1. Pt4Cu3Si (Im-3m): r2SCAN density 15.48 g/cm³, energy above competing phases 95 meV/atom, cohesive energy 5.19 eV/atom, states at Fermi level 0.50 per eV per atom
2. RbCd2P3 (Imm2): r2SCAN volume 25.0 Å³/atom
3. NaCr2F6 (C2/c): r2SCAN density 3.71 g/cm³, cohesive energy 4.43 eV/atom
4. Ra2HgBr6 (Fm-3m): r2SCAN+rVV10 magnetic moment 0.00 μB/atom
5. rubidium hexafluoroantimonate (R-3): HSE06 calculated band gap 7.77 eV
6. NaCrI3 (Pnma): r2SCAN+rVV10 largest atomic moment 3.79 μB, magnetisation 0.30 T, size of the spin polarisation at Fermi level 100 %, lead of parallel spins over the best other order 30 meV per magnetic atom
7. B36O5 (Cm): r2SCAN volume 7.3 Å³/atom
8. SrFe2OS2 (Pmmn): r2SCAN volume 18.7 Å³/atom
9. LiNiFe3O6 (C2): r2SCAN+U magnetic moment 1.18 μB/atom
10. KBF4 (I-4): PBE volume 15.5 Å³/atom [experiment: KBF4 (Pnma): volume 13.90 Å³/atom (diffraction)]
11. TlAlSi2S6 (I4/mcm): r2SCAN+rVV10 Debye mean of the sound speeds 2.08 km/s, highest sound speed in any direction 6.18 km/s, lowest sound speed in any direction 1.55 km/s, acoustic impedance of a polycrystal 11.0 MRayl, least lattice thermal conductivity at 300 K by Cahill's model 0.47 W/(m K)
12. Sr2FeOsO6 (Fm-3m): r2SCAN magnetic moment 0.00 μB/atom
13. TlLu2CuS4 (R3m): r2SCAN+rVV10 density 7.10 g/cm³, energy above competing phases 13 meV/atom, cohesive energy 5.12 eV/atom
14. LiCa2Ag (Fm-3m): r2SCAN magnetic moment 0.00 μB/atom
15. tin monoxide (Pbcm): PBE volume 19.6 Å³/atom [experiment: SnO (P4/nmm): volume 18.13 Å³/atom (296 K, diffraction)]
16. CsVOF3 (P4mm): r2SCAN+rVV10 density 4.34 g/cm³, energy above competing phases 41 meV/atom, cohesive energy 4.97 eV/atom